Formula & Symmetry & System & Theory & Remark & Result & lab value \\
\hline
K$_{2}$SrSiO$_{4}$ & No. 121 & - & DD-RSH-CAM & - & calculated min. direct gap 7.256 eV & - \\
rhenium(VI) oxide & No. 123 & - & r²SCAN+rVV10 & - & calculated bandgap 0.00 eV & ReO3 (Pm-3m): band gap 0 eV (metallic, no gap) \\
MnRh$_{2}$Al$_{3}$ & No. 123 & (110)-plane biaxial strain: +3% & DFT-LDA & - & DOS within ~0.2 eV of E$_{F}$ 0.341 states/eV per atom; electron spin polarization in an energy window around E$_{F}$ -10.80 %; max. atomic spin moment m$_{s}$ 2.333 Bohr magnetons & - \\
Mn$_{2}$FePb & No. 216 & - & r²SCAN & not the ground state & volume per atom 16.6 Å³/atom & - \\
HfZrTiTeSe5 & P1 & - & DFT-LDA & - & volume per atom 23.4 Å³/atom & - \\
CoAgTe4 & P2/m & - & r²SCAN & - & volume per atom 25.9 Å³/atom & - \\
ScBiSb$_{2}$Se$_{2}$Te$_{4}$ & No. 6 & (010)-plane biaxial strain: +1% & DD-RSH-CAM & - & calculated min. direct gap 1.140 eV & - \\
Ca$_{2}$LaAl$_{9}$ & No. 166 & - & GGA-PBEsol & - & enthalpy of formation -0.32 eV per atom & - \\
rhombohedral ordered CdS$_{0.2}$Se$_{0.2}$Te$_{0.6}$ & R3m & under uniaxial strain of +1.6% in the [0001] direction, other dimensions fixed & Stillinger-Weber (force field) & without LO-TO splitting & maximum zone-center phonon frequency (no LO-TO splitting) 334 1/cm & - \\
W$_{4}$Rh & No. 139 & - & HSE & - & calculated bandgap 0.00 eV & - \\
RhNbO4 & I41md & - & r²SCAN & - & volume per atom 11.2 Å³/atom & - \\
ordered Hf$_{0.5}$Zr$_{1.5}$P & No. 107 & - & PET-OMAD-S (machine-learned potential) & - & volume per atom 17.8 Å³/atom & - \\
Fe$_{2}$CoGe & No. 123 & (100)-plane biaxial strain: -1% & GGA-PBEsol & - & lowest optical phonon frequency at Γ (imaginary shown as negative) 157.1 1/cm & - \\
Al$_{3}$N$_{2}$P & No. 156 & - & PET-OMAD-S (machine-learned potential) & - & volume per atom 13.2 Å³/atom & - \\
ordered WS$_{0.75}$Se$_{1.25}$ & No. 156 & - & r²SCAN+D3(BJ) & - & length of lattice vector a 3.247 Å; lattice constant c 25.66 Å; mass density 8.694 g/cc; ⟨d$_{NN}$⟩ 2.468 Å & - \\
Pb$_{4}$SnSe$_{2}$Te$_{3}$ & No. 160 & - & TM & doubtful: it includes the strain energy of another functional's geometry & enthalpy of formation -0.43 eV per atom & - \\
LaTiBN & P4/nmm & - & optPBE-vdW & - & total magnetic moment per atom 0.30 μ_B/atom & - \\
L12 FePd$_{3}$ & No. 221 & - & GGA-PBEsol & - & DOS within ~0.2 eV of E$_{F}$ 0.921 states/eV per atom; average v$_{F}$ 2.957 10⁵ m/s; electron spin polarization in an energy window around E$_{F}$ -48.79 %; max. atomic spin moment m$_{s}$ 3.329 Bohr magnetons & ordered moment 2.73 μB (ordered AuCu3 type, for Fe) \\
CaIn$_{2}$P$_{2}$ & No. 166 & - & r²SCAN & without LO-TO splitting & maximum zone-center phonon frequency (no LO-TO splitting) 286 1/cm & - \\
CaGa2B2O7 & R32 & at 2 GPa & GGA-PBEsol & - & lowest optical phonon frequency at Γ (imaginary shown as negative) -88.12 1/cm; mean clamped-ion dielectric constant 2.753; zero-frequency electronic refractive index (directional average) 1.659; Δn (n$_{e}$ − n$_{o}$) -0.050 & - \\
KNaSbH & P3m1 & - & vdW-DF2 & - & Debye characteristic temperature from elastic data 150.9 K & - \\
hexagonal molybdenum monophosphide & - & - & HSE12s & without LO-TO splitting & maximum zone-center phonon frequency (no LO-TO splitting) 429 1/cm & highest zone-centre phonon 409 cm⁻¹ (single crystal, Raman at room temperature) \\
Y$_{2}$ScInN$_{4}$ & No. 160 & - & PET-OMAD-S (machine-learned potential) & - & lowest optical phonon frequency at Γ (imaginary shown as negative) 93.11 1/cm & - \\
ZnIr2Ga & Fm-3m & - & AM05 & - & DOS within ~0.2 eV of E$_{F}$ 0.234 states/eV per atom; average v$_{F}$ 9.967 10⁵ m/s & - \\